Simulation summary

tantalum niobium nitride (Ta2NbN3) in P3, trigonal, -2.4% strain applied along the [11-20] axis; r²SCAN; volume 11.3 Å³/atom
Cu2FeSSe2 in P3m1, trigonal; PET-OMat-S (machine-learned potential) (remark: without LO-TO splitting); highest zone-center phonon frequency 297 cm-1
L11 NiCu in R-3m; EAM (force field); volume 11.4 Å³/atom
La3N3O4Si2 in Immm, orthorhombic, +2.25% biaxial (001) strain at constant perpendicular cell length; vdW-DF-cx; hole mass (harmonic mean over directions) 1.920 m_e; energy relative to the unstrained cell 16.85 meV/atom; mean in-plane stress, positive in tension 9.525 GPa
defect chalcopyrite CdGa2S4 in I-4, +3% uniaxial strain along [100], other dimensions held; HSE06@PBE; calculated smallest direct gap 3.051 eV; vs lab value: unstrained CdGa2S4 (thiogallate, I-4): smallest direct gap = 3.25 eV (300 K, forbidden transition, optical)
gallium aluminum nitride (Ga5AlN6) in R3, rhombohedral; GFN1-xTB (tight binding); volume 12.8 Å³/atom
indium vanadium oxide (InVO4) in Cmmm, orthorhombic; PET-OMat-S (machine-learned potential); volume 11.8 Å³/atom; vs lab value: InVO4 (Cmcm): volume = 13.53 Å³/atom (diffraction)
Hf3Zr3Al6C10 in P3m1; GGA-PBE; formation energy -0.63 eV/atom
Ba2VRuO6 in P4/mmm, +2.4% shear strain between [100] and [001]; GGA-PBE (remark: doubtful); net magnetic moment 0.15 μB/atom
cubic perovskite O3SnSr; SevenNet-0 (machine-learned potential); volume 13.9 Å³/atom; vs lab value: O3SnSr (Pnma): volume = 13.13 Å³/atom (diffraction)
potassium niobium oxide (K3NbO8) in I-42m, tetragonal; r²SCAN; lowest optical phonon at the zone centre (negative if imaginary) 43.89 cm⁻¹; mean electronic relative permittivity 2.664; long-wavelength refractive index (mean over directions) 1.632; birefringence (extraordinary less ordinary index) 0.005
LaNiSi in I41md, -4.5% biaxial strain in the (001) plane; PET-OMat-S (machine-learned potential); energy relative to the unstrained cell 22.28 meV/atom; mean in-plane stress, positive in tension -3.947 GPa
lead germanide (PbGe7) in P3m1, trigonal, -2% strain applied along the [0001] axis; SevenNet-0 (machine-learned potential); volume 26.2 Å³/atom
hexagonal O3W in P6/mmm, hexagonal; GGA-PBE; transverse speed of sound in a polycrystal 4.247 km/s; elastic Debye temperature 564.6 K; vs lab value: O3W (phase not stated): Debye temperature = 380 K (1 to 55 K, calorimetric, heat capacity)
cubic F3KMn, cell parameters taken from RbMnF3; GGA-PBEsol; mean distance to the nearest neighbour 2.278 Å; mean distance from the K site to its 12 nearest neighbours 2.975 Å
tungsten molybdenum sulfide (W2MoS6), nanosheet, in-plane strain: -1%, biaxial; GGA-PBE; ionization energy 5.79 eV